Simulation summary

crystal  space group  system  measured  theory  remark  result
BeS2Zn  P-4m2  temperature: 300  -  r²SCAN  -  highest principal lattice thermal conductivity (LTC) at 300 K from an r2SCAN phonon BTE calculation 31.12 W/mK; isotopically pure average lattice thermal conductivity at 300 K (r2SCAN, BTE) 30.31 W/mK; r2SCAN BTE 4ph share of heat-carrying phonon scattering at T = 300 K 7.0 %; phonon mean free path at which the normalized cumulative κL reaches 0.5 (BTE with r2SCAN, T = 300 K) 138.2 nm; r2SCAN phonon thermal conductivity in the a direction at 300 K from Boltzmann transport theory 31.12 W/mK; lattice contribution to the thermal conductivity along b at 300 K (Boltzmann transport, r2SCAN meta-GGA) 31.12 W/mK
Cu3S3SeV  Cmc2_1  -  -  r²SCAN+rVV10  -  highest principal lattice thermal conductivity (LTC) at 300 K from an r2SCAN phonon BTE calculation 9.56 W/mK; phonon thermal conductivity at 50 nm grain size normalized to the bulk value (r2SCAN with dispersion, 300 K) 32 %
Ga4O8Si  C2/m  -  -  r²SCAN  -  highest principal lattice thermal conductivity (LTC) at 300 K from an r2SCAN phonon BTE calculation 16.29 W/mK
cubic GaSb  -  temperature: 300  thermal conductivity 33 W/(m K) (zincblende, 298 K)  r²SCAN+rVV10  -  highest principal lattice thermal conductivity (LTC) at 300 K from an r2SCAN phonon BTE calculation 37.53 W/mK; isotopically pure average lattice thermal conductivity at 300 K (r2SCAN, BTE) 38.48 W/mK; 4ph share of heat-carrying phonon scattering at T = 300 K in vdW-corrected r2SCAN 22 %; phonon mean free path at which the normalized cumulative κL reaches 0.5 (BTE with r2SCAN, T = 300 K) 458.1 nm; r2SCAN phonon thermal conductivity in the a direction at 300 K from Boltzmann transport theory 37.53 W/mK; lattice contribution to the thermal conductivity along b at 300 K (Boltzmann transport, r2SCAN meta-GGA) 37.53 W/mK
CsGaSnTe4  P4/n  temperature: 300  -  r²SCAN+rVV10  -  highest principal lattice thermal conductivity (LTC) at 300 K from an r2SCAN phonon BTE calculation 1.09 W/mK; isotopically pure average lattice thermal conductivity at 300 K (r2SCAN, BTE) 0.64 W/mK; r2SCAN BTE 4ph share of heat-carrying phonon scattering at T = 300 K 16.9 %; phonon mean free path at which the normalized cumulative κL reaches 0.5 (BTE with r2SCAN, T = 300 K) 5.0 nm; r2SCAN phonon thermal conductivity in the a direction at 300 K from Boltzmann transport theory 0.40 W/mK; lattice contribution to the thermal conductivity along b at 300 K (Boltzmann transport, r2SCAN meta-GGA) 0.40 W/mK
O8W3Zn2  P6_3mc  temperature: 300  -  r²SCAN  -  highest principal lattice thermal conductivity (LTC) at 300 K from an r2SCAN phonon BTE calculation 14.34 W/mK; isotopically pure average lattice thermal conductivity at 300 K (r2SCAN, BTE) 12.04 W/mK; r2SCAN BTE 4ph share of heat-carrying phonon scattering at T = 300 K 5.0 %; phonon mean free path at which the normalized cumulative κL reaches 0.5 (BTE with r2SCAN, T = 300 K) 85.9 nm; r2SCAN phonon thermal conductivity in the a direction at 300 K from Boltzmann transport theory 14.34 W/mK; lattice contribution to the thermal conductivity along b at 300 K (Boltzmann transport, r2SCAN meta-GGA) 14.34 W/mK
HfN6Re2W  C222_1  -  -  r²SCAN  -  highest principal lattice thermal conductivity (LTC) at 300 K from an r2SCAN phonon BTE calculation 48.24 W/mK
BGe2O6Tl  I4_1/a  temperature: 300  -  r²SCAN  -  highest principal lattice thermal conductivity (LTC) at 300 K from an r2SCAN phonon BTE calculation 1.10 W/mK; isotopically pure average lattice thermal conductivity at 300 K (r2SCAN, BTE) 0.93 W/mK; r2SCAN BTE 4ph share of heat-carrying phonon scattering at T = 300 K 26.3 %; phonon mean free path at which the normalized cumulative κL reaches 0.5 (BTE with r2SCAN, T = 300 K) 18.0 nm; r2SCAN phonon thermal conductivity in the a direction at 300 K from Boltzmann transport theory 0.85 W/mK; lattice contribution to the thermal conductivity along b at 300 K (Boltzmann transport, r2SCAN meta-GGA) 0.85 W/mK
LaO2SmTe  I4mm  temperature: 300  -  r²SCAN  -  highest principal lattice thermal conductivity (LTC) at 300 K from an r2SCAN phonon BTE calculation 8.76 W/mK; isotopically pure average lattice thermal conductivity at 300 K (r2SCAN, BTE) 7.08 W/mK; r2SCAN BTE 4ph share of heat-carrying phonon scattering at T = 300 K 12.7 %; phonon mean free path at which the normalized cumulative κL reaches 0.5 (BTE with r2SCAN, T = 300 K) 17.1 nm; r2SCAN phonon thermal conductivity in the a direction at 300 K from Boltzmann transport theory 8.76 W/mK; lattice contribution to the thermal conductivity along b at 300 K (Boltzmann transport, r2SCAN meta-GGA) 8.76 W/mK
MoO2  P63/mmc  temperature: 300  -  r²SCAN+D4  -  highest principal lattice thermal conductivity (LTC) at 300 K from an r2SCAN phonon BTE calculation 213.75 W/mK; isotopically pure average lattice thermal conductivity at 300 K (r2SCAN, BTE) 169.23 W/mK; r2SCAN BTE 4ph share of heat-carrying phonon scattering at T = 300 K 1.3 %; phonon mean free path at which the normalized cumulative κL reaches 0.5 (BTE with r2SCAN, T = 300 K) 191.1 nm; r2SCAN phonon thermal conductivity in the a direction at 300 K from Boltzmann transport theory 213.75 W/mK; lattice contribution to the thermal conductivity along b at 300 K (Boltzmann transport, r2SCAN meta-GGA) 213.75 W/mK
AgInTe2  I-42d  temperature: 300  thermal conductivity 1.57 W/(m K) (polycrystal, 295 K, less the electrons' part, laser flash)  r²SCAN  -  highest principal lattice thermal conductivity (LTC) at 300 K from an r2SCAN phonon BTE calculation 1.97 W/mK; isotopically pure average lattice thermal conductivity at 300 K (r2SCAN, BTE) 1.85 W/mK; r2SCAN BTE 4ph share of heat-carrying phonon scattering at T = 300 K 31.0 %; phonon mean free path at which the normalized cumulative κL reaches 0.5 (BTE with r2SCAN, T = 300 K) 133.2 nm; r2SCAN phonon thermal conductivity in the a direction at 300 K from Boltzmann transport theory 1.78 W/mK; lattice contribution to the thermal conductivity along b at 300 K (Boltzmann transport, r2SCAN meta-GGA) 1.78 W/mK
Ac2O3  P-3m1  temperature: 300  -  r²SCAN  -  highest principal lattice thermal conductivity (LTC) at 300 K from an r2SCAN phonon BTE calculation 3.93 W/mK; isotopically pure average lattice thermal conductivity at 300 K (r2SCAN, BTE) 3.80 W/mK; r2SCAN BTE 4ph share of heat-carrying phonon scattering at T = 300 K 16.0 %; phonon mean free path at which the normalized cumulative κL reaches 0.5 (BTE with r2SCAN, T = 300 K) 14.4 nm; r2SCAN phonon thermal conductivity in the a direction at 300 K from Boltzmann transport theory 3.93 W/mK; lattice contribution to the thermal conductivity along b at 300 K (Boltzmann transport, r2SCAN meta-GGA) 3.93 W/mK
Ga7Te10  R32  temperature: 300  -  r²SCAN+rVV10  -  highest principal lattice thermal conductivity (LTC) at 300 K from an r2SCAN phonon BTE calculation 1.57 W/mK; isotopically pure average lattice thermal conductivity at 300 K (r2SCAN, BTE) 1.24 W/mK; r2SCAN BTE 4ph share of heat-carrying phonon scattering at T = 300 K 17.3 %; phonon mean free path at which the normalized cumulative κL reaches 0.5 (BTE with r2SCAN, T = 300 K) 91.7 nm; r2SCAN phonon thermal conductivity in the a direction at 300 K from Boltzmann transport theory 1.06 W/mK; lattice contribution to the thermal conductivity along b at 300 K (Boltzmann transport, r2SCAN meta-GGA) 1.06 W/mK
SV  P6_3/mmc  temperature: 300  -  r²SCAN+rVV10  without scattering by spins  highest principal lattice thermal conductivity (LTC) at 300 K from an r2SCAN phonon BTE calculation 29.93 W/mK; isotopically pure average lattice thermal conductivity at 300 K (r2SCAN, BTE) 25.51 W/mK; r2SCAN phonon thermal conductivity in the a direction at 300 K from Boltzmann transport theory 23.14 W/mK; lattice contribution to the thermal conductivity along b at 300 K (Boltzmann transport, r2SCAN meta-GGA) 23.14 W/mK; κph ∥ c (300 K, BTE, r2SCAN) 29.93 W/mK
CsRb4SnP3  P21/c  temperature: 300  -  r²SCAN+rVV10  -  highest principal lattice thermal conductivity (LTC) at 300 K from an r2SCAN phonon BTE calculation 0.33 W/mK; isotopically pure average lattice thermal conductivity at 300 K (r2SCAN, BTE) 0.30 W/mK; r2SCAN BTE 4ph share of heat-carrying phonon scattering at T = 300 K 18.4 %; phonon mean free path at which the normalized cumulative κL reaches 0.5 (BTE with r2SCAN, T = 300 K) 5.4 nm; r2SCAN phonon thermal conductivity in the a direction at 300 K from Boltzmann transport theory 0.31 W/mK; lattice contribution to the thermal conductivity along b at 300 K (Boltzmann transport, r2SCAN meta-GGA) 0.29 W/mK
Ga2GeN4Zn  Pmn2_1  temperature: 300  -  r²SCAN  -  highest principal lattice thermal conductivity (LTC) at 300 K from an r2SCAN phonon BTE calculation 95.45 W/mK; isotopically pure average lattice thermal conductivity at 300 K (r2SCAN, BTE) 99.12 W/mK; r2SCAN BTE 4ph share of heat-carrying phonon scattering at T = 300 K 3.4 %; phonon mean free path at which the normalized cumulative κL reaches 0.5 (BTE with r2SCAN, T = 300 K) 570.8 nm; r2SCAN phonon thermal conductivity in the a direction at 300 K from Boltzmann transport theory 88.00 W/mK; lattice contribution to the thermal conductivity along b at 300 K (Boltzmann transport, r2SCAN meta-GGA) 89.17 W/mK
AsAuTe  C2/c  temperature: 300  -  r²SCAN+rVV10  -  highest principal lattice thermal conductivity (LTC) at 300 K from an r2SCAN phonon BTE calculation 4.89 W/mK; isotopically pure average lattice thermal conductivity at 300 K (r2SCAN, BTE) 3.69 W/mK; r2SCAN BTE 4ph share of heat-carrying phonon scattering at T = 300 K 8.7 %; phonon mean free path at which the normalized cumulative κL reaches 0.5 (BTE with r2SCAN, T = 300 K) 42.8 nm; r2SCAN phonon thermal conductivity in the a direction at 300 K from Boltzmann transport theory 4.56 W/mK; lattice contribution to the thermal conductivity along b at 300 K (Boltzmann transport, r2SCAN meta-GGA) 1.88 W/mK
In7Ir9S24  C2/m  temperature: 300  -  r²SCAN+rVV10  -  highest principal lattice thermal conductivity (LTC) at 300 K from an r2SCAN phonon BTE calculation 9.74 W/mK; isotopically pure average lattice thermal conductivity at 300 K (r2SCAN, BTE) 8.75 W/mK; r2SCAN BTE 4ph share of heat-carrying phonon scattering at T = 300 K 4.6 %; phonon mean free path at which the normalized cumulative κL reaches 0.5 (BTE with r2SCAN, T = 300 K) 181.1 nm; r2SCAN phonon thermal conductivity in the a direction at 300 K from Boltzmann transport theory 6.95 W/mK; lattice contribution to the thermal conductivity along b at 300 K (Boltzmann transport, r2SCAN meta-GGA) 9.55 W/mK
AsGe2P3Zn2  C2  -  -  r²SCAN  -  highest principal lattice thermal conductivity (LTC) at 300 K from an r2SCAN phonon BTE calculation 30.85 W/mK
Al2BiSb  R3m  temperature: 300  -  r²SCAN+rVV10  -  highest principal lattice thermal conductivity (LTC) at 300 K from an r2SCAN phonon BTE calculation 26.88 W/mK; isotopically pure average lattice thermal conductivity at 300 K (r2SCAN, BTE) 24.32 W/mK; 4ph share of heat-carrying phonon scattering at T = 300 K in vdW-corrected r2SCAN 18 %; phonon mean free path at which the normalized cumulative κL reaches 0.5 (BTE with r2SCAN, T = 300 K) 147.4 nm; r2SCAN phonon thermal conductivity in the a direction at 300 K from Boltzmann transport theory 26.88 W/mK; lattice contribution to the thermal conductivity along b at 300 K (Boltzmann transport, r2SCAN meta-GGA) 26.88 W/mK
BeCd3Se4  P-43m  -  -  r²SCAN+rVV10  -  highest principal lattice thermal conductivity (LTC) at 300 K from an r2SCAN phonon BTE calculation 5.17 W/mK
Pb4Se5Sr  I4/m  temperature: 300  -  r²SCAN+rVV10  -  highest principal lattice thermal conductivity (LTC) at 300 K from an r2SCAN phonon BTE calculation 1.42 W/mK; isotopically pure average lattice thermal conductivity at 300 K (r2SCAN, BTE) 1.27 W/mK; r2SCAN BTE 4ph share of heat-carrying phonon scattering at T = 300 K 11.7 %; phonon mean free path at which the normalized cumulative κL reaches 0.5 (BTE with r2SCAN, T = 300 K) 19.4 nm; r2SCAN phonon thermal conductivity in the a direction at 300 K from Boltzmann transport theory 1.19 W/mK; lattice contribution to the thermal conductivity along b at 300 K (Boltzmann transport, r2SCAN meta-GGA) 1.19 W/mK
CaHfO7Si2  C2  -  -  r²SCAN  -  highest principal lattice thermal conductivity (LTC) at 300 K from an r2SCAN phonon BTE calculation 3.93 W/mK
O3W  Aea2  temperature: 300  -  r²SCAN  -  highest principal lattice thermal conductivity (LTC) at 300 K from an r2SCAN phonon BTE calculation 7.96 W/mK; isotopically pure average lattice thermal conductivity at 300 K (r2SCAN, BTE) 4.29 W/mK; r2SCAN BTE 4ph share of heat-carrying phonon scattering at T = 300 K 6.9 %; phonon mean free path at which the normalized cumulative κL reaches 0.5 (BTE with r2SCAN, T = 300 K) 15.0 nm; r2SCAN phonon thermal conductivity in the a direction at 300 K from Boltzmann transport theory 7.95 W/mK; lattice contribution to the thermal conductivity along b at 300 K (Boltzmann transport, r2SCAN meta-GGA) 2.16 W/mK
EuMgO8Si2Sr2  P2_1/c  temperature: 300  -  r²SCAN  without scattering by spins  highest principal lattice thermal conductivity (LTC) at 300 K from an r2SCAN phonon BTE calculation 1.55 W/mK; isotopically pure average lattice thermal conductivity at 300 K (r2SCAN, BTE) 1.48 W/mK; r2SCAN phonon thermal conductivity in the a direction at 300 K from Boltzmann transport theory 1.51 W/mK; lattice contribution to the thermal conductivity along b at 300 K (Boltzmann transport, r2SCAN meta-GGA) 1.48 W/mK; κph ∥ c (300 K, BTE, r2SCAN) 1.44 W/mK
PbPtS  P213  temperature: 300  -  r²SCAN  -  highest principal lattice thermal conductivity (LTC) at 300 K from an r2SCAN phonon BTE calculation 8.12 W/mK; isotopically pure average lattice thermal conductivity at 300 K (r2SCAN, BTE) 8.21 W/mK; r2SCAN BTE 4ph share of heat-carrying phonon scattering at T = 300 K 11.0 %; phonon mean free path at which the normalized cumulative κL reaches 0.5 (BTE with r2SCAN, T = 300 K) 102.3 nm; r2SCAN phonon thermal conductivity in the a direction at 300 K from Boltzmann transport theory 8.12 W/mK; lattice contribution to the thermal conductivity along b at 300 K (Boltzmann transport, r2SCAN meta-GGA) 8.12 W/mK
MoGe2  P6222  temperature: 300  -  r²SCAN  without scattering by electrons  highest principal lattice thermal conductivity (LTC) at 300 K from an r2SCAN phonon BTE calculation 9.85 W/mK; isotopically pure average lattice thermal conductivity at 300 K (r2SCAN, BTE) 7.41 W/mK; r2SCAN phonon thermal conductivity in the a direction at 300 K from Boltzmann transport theory 5.27 W/mK; lattice contribution to the thermal conductivity along b at 300 K (Boltzmann transport, r2SCAN meta-GGA) 5.27 W/mK; κph ∥ c (300 K, BTE, r2SCAN) 9.85 W/mK
Ag2CdGeTe4  I-42m  temperature: 300  -  r²SCAN+rVV10  without scattering by electrons  highest principal lattice thermal conductivity (LTC) at 300 K from an r2SCAN phonon BTE calculation 0.88 W/mK; isotopically pure average lattice thermal conductivity at 300 K (r2SCAN, BTE) 0.81 W/mK; r2SCAN phonon thermal conductivity in the a direction at 300 K from Boltzmann transport theory 0.88 W/mK; lattice contribution to the thermal conductivity along b at 300 K (Boltzmann transport, r2SCAN meta-GGA) 0.88 W/mK; κph ∥ c (300 K, BTE, r2SCAN) 0.64 W/mK
Bi2Cs4Mg  R-3m  temperature: 300  -  r²SCAN  -  highest principal lattice thermal conductivity (LTC) at 300 K from an r2SCAN phonon BTE calculation 0.45 W/mK; isotopically pure average lattice thermal conductivity at 300 K (r2SCAN, BTE) 0.41 W/mK; r2SCAN BTE 4ph share of heat-carrying phonon scattering at T = 300 K 16.2 %; phonon mean free path at which the normalized cumulative κL reaches 0.5 (BTE with r2SCAN, T = 300 K) 11.9 nm; r2SCAN phonon thermal conductivity in the a direction at 300 K from Boltzmann transport theory 0.45 W/mK; lattice contribution to the thermal conductivity along b at 300 K (Boltzmann transport, r2SCAN meta-GGA) 0.45 W/mK
Cs3Sc(BO3)2  P21  temperature: 300  -  r²SCAN  -  highest principal lattice thermal conductivity (LTC) at 300 K from an r2SCAN phonon BTE calculation 0.65 W/mK; isotopically pure average lattice thermal conductivity at 300 K (r2SCAN, BTE) 0.56 W/mK; r2SCAN BTE 4ph share of heat-carrying phonon scattering at T = 300 K 17.2 %; phonon mean free path at which the normalized cumulative κL reaches 0.5 (BTE with r2SCAN, T = 300 K) 11.7 nm; r2SCAN phonon thermal conductivity in the a direction at 300 K from Boltzmann transport theory 0.63 W/mK; lattice contribution to the thermal conductivity along b at 300 K (Boltzmann transport, r2SCAN meta-GGA) 0.65 W/mK
Be2SSe  Pna2_1  -  -  r²SCAN  -  highest principal lattice thermal conductivity (LTC) at 300 K from an r2SCAN phonon BTE calculation 47.56 W/mK
B2GeMgO6  R-3  temperature: 300  -  r²SCAN  -  highest principal lattice thermal conductivity (LTC) at 300 K from an r2SCAN phonon BTE calculation 21.76 W/mK; isotopically pure average lattice thermal conductivity at 300 K (r2SCAN, BTE) 19.72 W/mK; r2SCAN BTE 4ph share of heat-carrying phonon scattering at T = 300 K 2.9 %; phonon mean free path at which the normalized cumulative κL reaches 0.5 (BTE with r2SCAN, T = 300 K) 40.4 nm; r2SCAN phonon thermal conductivity in the a direction at 300 K from Boltzmann transport theory 21.76 W/mK; lattice contribution to the thermal conductivity along b at 300 K (Boltzmann transport, r2SCAN meta-GGA) 21.76 W/mK